Within PBEsol+D3, InPbCsBr5Cl in P1 (at 3 GPa) is found to have an average electron effective mass of 0.62 m₀.

Mg2Pb2SSe3 in P4mm (+1.5% biaxial strain in the (110) plane) was studied in LDA (remark: doubtful), where its average electron effective mass equals 0.25 m₀.

Within BEEF-vdW, PtF4 (platinum tetrafluoride) in I4_1md (remark: doubtful: the cell's symmetry or starting geometry may have kept it from a lower structure) is found to have an average electron effective mass of 4.23 m₀.

Within r²SCAN, In2NaI3 in Immm is found to have an average electron effective mass of 0.40 m₀.

Within OFR2, wurtzite indium phosphide in P6_3mc (+2.25% shear strain between [0001] and [1-100]) is found to have an average electron effective mass of 0.07 m₀. Experimentally, InP (P63mc) has an electron mass of 0.078 m_e (nanostructure, along c, magneto-photoluminescence up to 29 T).

HgLi2GeS2Se2 in Fmm2 was studied in PBEsol, where its average electron effective mass equals 0.17 m₀.

C4H8N2O2Se in P-1 (-1.5% uniaxial strain along [010]) was studied in r2SCAN+D3(BJ) (remark: doubtful), where its average electron effective mass equals 3.79 m₀.

C5H5ClIN in P21/m (-2.25% uniaxial strain along [001]) was studied in r2SCAN+D4 (remark: doubtful), where its average electron effective mass equals 2.85 m₀.

Within PBEsol, Pb5S2SeTe2 in I4mm (remark: doubtful: two programs disagree under PBEsol) is found to have an average electron effective mass of 0.39 m₀.

Within r²SCAN, IrTeBr in P3m1 is found to have an average electron effective mass of 1.03 m₀.

Mg2Zn3Se5 in Imm2 (on the lattice of Mg2Zn3S5) was studied in r²SCAN, where its average electron effective mass equals 0.18 m₀.

Ga3In3AsN5 in Pm was studied in r2SCAN+D3(BJ), where its average electron effective mass equals 0.08 m₀.

Cd3PbS4 in Cm was studied in r²SCAN, where its average electron effective mass equals 0.53 m₀.

CO2 (carbon dioxide) in Pbcn (at 3 GPa) was studied in TASK (remark: doubtful), where its average electron effective mass equals 2.75 m₀.

Within rev-vdW-DF2, Pb5Se2I6 in C2/m is found to have an average electron effective mass of 0.46 m₀.

Within r²SCAN, Sn2ZnMgO6 in R3 is found to have an average electron effective mass of 0.27 m₀.